Calculated properties

When cubic GeTe [Fm-3m] is calculated with MACE-MPA-0 (machine-learned potential), the average volume per atom is 27.1 Å^3/atom. When it is measured, the volume is 27.16 Å³/atom (diffraction).

We ran PBEsol on hexagonal diamond Si (biaxially strained by +0.5% in the (10-10) plane) and found that its average volume per atom is 20.3 Å^3/atom. As measured, unstrained Si (Fd-3m) has a volume of 20.02 Å³/atom (diffraction).

When CsRbSr<sub>2</sub>Cl<sub>6</sub> [Amm2, no. 38] (biaxially strained by -1% in the (001) plane) is calculated with PBE, the energy relative to the unstrained structure is 0.943 meV atom⁻¹ and the average in-plane stress (σ<sub>xx</sub> + σ<sub>yy</sub>)/2 (tensile > 0) is -0.283 GPa.

When CdHgBr4 [P-4m2] is calculated with PET-OMat-S+D3(BJ) (machine-learned potential) (remark: without LO-TO splitting), the ω<sub>max</sub>(Γ) is 186 cm⁻¹.

When Si3Ge3N8 [C2] is calculated with TASK, the calculated minimum direct band gap is 4.353 eV.

We ran PET-OMat-S (machine-learned potential) on CaCdSn<sub>2</sub> [P4/mmm, no. 123] and found that its elastic stiffness c44 is 14.88 GPa, its VRH Poisson's ratio is 0.294, its polycrystalline longitudinal sound velocity is 3.300 km/s, its polycrystalline shear wave velocity is 1.783 km/s and its elastic-constant Debye temperature T<sub>D</sub> is 199.3 K.

We ran revPBE+D3(BJ) on hcp Cd [P6<sub>3</sub>/mmc, no. 194] (-4.5% biaxial strain parallel to (10-10), zero out-of-plane strain) and found that its DOS within ~0.2 eV of E<sub>F</sub> is 0.227 states/eV per atom.

When IrPt<sub>2</sub> [Immm, no. 71] (biaxially strained by +3% in the (001) plane) is calculated with PET-OMAD-S (machine-learned potential), the average volume per atom is 15.2 Å^3/atom.

We ran PBEsol on Mn<sub>2</sub>PtNi [P4/mmm, no. 123] (remark: not the ground state) and found that its bulk modulus B<sub>0</sub> is 154 GPa.

We ran LDA+U on Ba<sub>2</sub>PbTi<sub>3</sub>O<sub>9</sub> [P-3m1, no. 164] (remark: doubtful) and found that its m<sub>h</sub>* (harmonic average over directions) is 0.820 m_e.

We ran PBEsol on Ba<sub>3</sub>PbO [Pm-3m, no. 221] (in the unit cell of Sr<sub>3</sub>PbO) and found that its bulk modulus B<sub>0</sub> is 81 GPa.

When CaCdAsI [Pmm2, no. 25] (under 1 GPa pressure) is calculated with r²SCAN, the length of lattice vector a is 4.592 angstrom, the b is 4.829 angstrom, the c-axis length is 6.681 angstrom, the calculated density is 3.971 g/cc, the average nearest-neighbor distance is 2.740 angstrom and the I-site bond length averaged over the 4 nearest neighbours is 3.144 angstrom.

When MnCoB<sub>4</sub> [Pmm2, no. 25] (biaxially strained by +1.2% in the (001) plane) is calculated with PBE, the DOS within ~0.2 eV of E<sub>F</sub> is 0.265 states/eV per atom.

When ScInAlN<sub>3</sub> [P3m1, no. 156] is calculated with PET-MAD-S 1.6 (machine-learned potential), the average volume per atom is 10.7 Å^3/atom.

When In2AlP3 [P-3m1] (P-3m1 order with 17% unlike pairs) is calculated with LAK, the calculated electronic band gap is 0.00 eV.

We ran PET-OMat-S (machine-learned potential) on SnF<sub>2</sub> [P4<sub>2</sub>/mnm, no. 136] and found that its average volume per atom is 19.8 Å^3/atom. In experiments on SnF2 (P212121), the volume is 18.11 Å³/atom (diffraction).